Calculated properties

When the (010) surface of MgHg2Te3 in Imm2 (13.8 Å film) is calculated with GGA-PBEsol, the valence band maximum below the vacuum level is 5.27 eV.

We ran r²SCAN on rhombohedral Ca4Ag3Bi in R-3m, no. 166 and found that its density of electronic states g(E) within roughly 0.4 eV on either side of the Fermi level is 0.515 states/eV per atom.

We ran HSE on a sheet of NbW4S8Se2 in Cm (1 layer) and found that its theoretical electronic band gap is 0.00 eV.

We ran PET-OMat-S (machine-learned potential) on a neutral Sb vacancy in Ni5Ga2Sb in I4/mmm (32-atom cell, from the pure elements) and found that its formation enthalpy is 2.24 eV.

When the (110) surface of Ru2CoNi2Al5 in P4mm (4.2 Å film) is calculated with r²SCAN, the density of electronic states g(E) within roughly 0.2 eV on either side of the Fermi level is 0.794 states/eV per atom.

When the (11-20) surface of InAl4P3Sb2 in R3m (4.1 Å film) is calculated with HSE, the surface energy σ is 0.52 J m⁻².

When rhombohedral ordered Hf0.75Zr2.25O in R32, no. 155 is calculated with r2SCAN+D3(BJ), the density of electronic states g(E) within roughly 0.4 eV on either side of the Fermi level is 0.526 states/eV per atom.

When monoclinic Mo5Ag (1 1 0) in C2/m, no. 12 (7.7 Å thick film) is calculated with r2SCAN+SOC, the theoretical electronic band gap is 0.00 eV.

We ran PBEsol+D3(BJ) on the (100) surface of NaPSe3 in P-1 (17.6 Å film) and found that its theoretical smallest direct gap is 1.416 eV.

When a (11-20) surface slab of Ba3Au (t ≈ 14 Å, outermost Au atoms replaced with Cu) is calculated with HSE, the density of electronic states g(E) within roughly 0.2 eV on either side of the Fermi level is 1.093 states/eV per atom.

When tetragonal NbMoN (1 0 0) in P4/nmm, no. 129 (9.2 Å thick film) is calculated with HSE, the density of electronic states g(E) within roughly 0.2 eV on either side of the Fermi level is 0.394 states/eV per atom.

We ran GGA-PBEsol on a neutral Zr antisite on the Pd site in orthorhombic ZrPdSb in Pnma, no. 62 (24-atom supercell) and found that its density of electronic states g(E) within roughly 0.4 eV on either side of the Fermi level is 0.578 states/eV per atom.

We ran SOGGA on a neutral Te-site vacancy in a sheet of ZrSeTe (36-atom supercell, referenced to the pure elements) (remark: doubtful: it includes the strain energy of another functional's geometry) and found that its formation enthalpy is 1.85 eV.

We ran GGA-PBEsol on a neutral O-site vacancy (site 2 of 2) in trigonal Ba2LaFe3O9 in P-3m1, no. 164 (45-atom supercell, referenced to the pure elements) and found that its formation enthalpy is 2.43 eV.

We ran r²SCAN on orthorhombic Zr6FeCo5 (0 1 0) in Cmmm, no. 65 (6.7 Å thick film) and found that its mean distance to the closest neighbouring atom is 2.687 Å, its separation of the film's two opposite outermost atomic planes is 4.557 Å and its smallest interatomic separation is 2.599 Å.

When tetragonal Sc2O (1 0 1) in I4_1/amd, no. 141 (11.9 Å thick film) is calculated with HSE, the theoretical electronic band gap is 0.00 eV.

When an Ag dopant on a Mg site in α-magnesium sesquicarbide (sublattice concentration 1/16) is calculated with r²SCAN, the total spin magnetic moment of the cell is 0.937 Bohr magnetons and the largest local spin magnetic moment μ_spin is 0.070 Bohr magnetons.

We ran HSE on orthorhombic LiSrBi (1 0 0) in Pnma, no. 62 (16.2 Å thick film) (remark: doubtful: the cells may differ in a second way, such as a distortion that only some of them made, so their differences needn't come from the stated change) and found that its theoretical smallest direct gap is 0.923 eV.

We ran GGA-PBEsol on rhombohedral Pb4SnSeTe4 (11-20) in R-3m, no. 166 (6.7 Å thick film) and found that its surface energy σ is 0.51 J m⁻².

We ran MACE-MPA-0+D3(BJ) (machine-learned potential) on HfPt2S3Se3 in Cm and found that its Voigt–Reuss–Hill shear modulus is 20.98 GPa, its Young's modulus E in the Hill approximation is 54.60 GPa and its Poisson's ratio νH in the Hill approximation is 0.301.

When cubic palladium silicide (Pd2Si) in Fm-3m, no. 225 is calculated with GGA-PBEsol, the volume per atom is 15.1 Å³/atom. In the lab, Pd2Si (P-62m) shows a volume of 13.94 Å³/atom (diffraction).

When the (11-20) surface of La2RhSe in R-3m (8.2 Å film) is calculated with HSEsol+SOC (remark: doubtful: it includes the strain energy of another functional's geometry), the surface energy σ is 1.01 J m⁻².

We ran r²SCAN on orthorhombic MnAu2Sn6 (0 0 1) in Immm, no. 71 (14.3 Å thick film) (remark: doubtful: it includes the strain energy of another functional's geometry) and found that its surface energy σ is 0.49 J m⁻².

When rhombohedral ordered W1.5Mo1.5Al (10-10) in R32, no. 155 (10.1 Å thick film) is calculated with GGA-PBEsol, the surface energy σ is 3.25 J m⁻².

When rhombohedral TiHf2NbC4 (11-20) in R3m, no. 160 (4.8 Å thick film) is calculated with GGA-PBEsol, the E_vac − EF is 3.84 eV.

We ran BEEF-vdW on a neutral Pd vacancy (site 2 of 3) in Fe4PtPd3 in Cmmm (32-atom cell, from the pure elements) (remark: doubtful: it includes the strain energy of another functional's geometry) and found that its formation enthalpy is 1.55 eV.

We ran HSE on P substituting for S (site 3 of 3) in CdHg2S3 in Cc (1 in 18) and found that its theoretical maximum bandgap in the neighbourhood of the Fermi energy is 0.810 eV and its theoretical energy of the lowest unoccupied state relative to the highest occupied state is 0.000 eV.

When a Sc dopant on a Nb site in tetragonal CaNb2Ir2 in I4/mmm, no. 139 (sublattice concentration 1/10) is calculated with GGA-PBEsol, the substitutional energy is -0.94 eV.

We ran r²SCAN on tetragonal Ti6RhCu (1 0 0) in I4/mmm, no. 139 (10.6 Å thick film) and found that its theoretical electronic band gap is 0.00 eV.

We ran PET-OMat-S (machine-learned potential) on rhombohedral SnGe3S2Se2 in R3m, no. 160 and found that its volume per atom is 23.7 Å³/atom.

When a (001) film of LuVO4 (about 8 Å thick (on the ordered crystal's own axes), with S for the outermost O) is calculated with PBEsol+DMFT, the largest screened d-shell local moment in the paramagnetic phase is 0.051 Bohr magnetons and the maximum equal-time d-shell moment is 1.596 Bohr magnetons.

When the (11-20) surface of La2SbSe in R-3m (8.9 Å film) is calculated with HSE, the theoretical electronic band gap is 0.00 eV.